Calculated properties

1. hexagonal diamond silicon (space group P6_3/mmc, #194), biaxially strained by +0.5% in the (10-10) plane: SCC-DFTB (tight binding) theoretical band gap 1.14 eV [experiment: unstrained Si (4-layer polytype, P63/mmc): band gap 1.2 eV (optical transmission)]
2. Sr2NbInO6 (space group Fm-3m, #225), at 3 GPa: HSE06@PBE theoretical band gap 5.70 eV
3. ScInN2 (space group P-6m2, #187), +1.2% strain applied along the [0001] axis: GLLB-SC theoretical band gap 1.10 eV
4. vacancy-ordered double perovskite cesium hexachloroplumbate(IV), at 3 GPa: DFT (LDA) theoretical band gap 0.73 eV
5. WMoC2 (space group Pmm2, #25), -0.8% strain applied along the [010] axis: DFT (PBE) theoretical band gap 0.00 eV [experiment: unstrained WMoC2 (hexagonal, P-6m2): band gap 0 eV (a metal, no gap)]
6. ZrV2N3 (space group I4/mmm, #139): rSCAN theoretical band gap 0.00 eV
7. c-boron arsenide, +2.25% [001]/[110] shear strain: GW (G0W0 from PBE) theoretical band gap 1.66 eV [experiment: unstrained BAs (cubic (zinc blende), F-43m): band gap 1.82 eV (single crystal, 300 K, UV-visible absorption)]
8. wurtzite aluminum antimonide: r2SCAN+D4 theoretical band gap 1.41 eV [experiment: AlSb (phase not stated): band gap 1.6 eV (indirect, conduction minimum near X)]
9. wurtzite gallium nitride: revTPSS theoretical band gap 1.72 eV [experiment: band gap 3.4 eV (2H)]
10. In3AlSb3As (space group Pmmm, #47), +1.6% strain applied along the [100] axis: DFT (PBE) theoretical band gap 0.00 eV
11. Cs2AuBiBr6 (space group P4/mmm, #123), at 4 GPa: DFT (PBE) theoretical band gap 0.00 eV
12. VNbSe4 (space group P2_1/c, #14): HSE06+D3(BJ) theoretical band gap 0.00 eV
13. La2TaAsO8 (space group Cm, #8), biaxially strained by -3% in the (001) plane: DFT (PBEsol) theoretical band gap 2.54 eV
14. TiWNiCu (space group P4mm): LDA (VWN) theoretical band gap 0.00 eV
15. Pd2TeSe3 (space group P2_1, #4), -0.5% strain applied along the [001] axis: DFT (PBE) theoretical band gap 0.00 eV
16. molybdenum disulfide, free-standing 2D crystal, under an in-plane biaxial strain of -2%: DFT (PBEsol) theoretical band gap 0.00 eV